At the r²SCAN+D4 level, ZrSeS (space group P3m1) shows a volume of 25 Å³/atom.
As measured, YPO4 (I41/amd) has a volume of 11.87 Å³/atom (diffraction). According to vdW-DF-cx, xenotime YPO₄ (space group I4₁/amd) has a volume of 12 Å³/atom.
According to r²SCANh, Ag₂MoO₄ (space group Fd3̄m) has a highest phonon at Γ with LO-TO splitting of 897 cm⁻¹.
At the DFT-LDA level, Bi₂CdS₄ (space group C2/m) shows a calculated least direct gap of 1.26 eV.